Computed values

At the PBE+D3(BJ) level, LaAlGe (I4₁md, no. 109) shows a volume per atom of 22.9 Å3/atom. When it is measured, the volume is 23.23 Å³/atom (diffraction).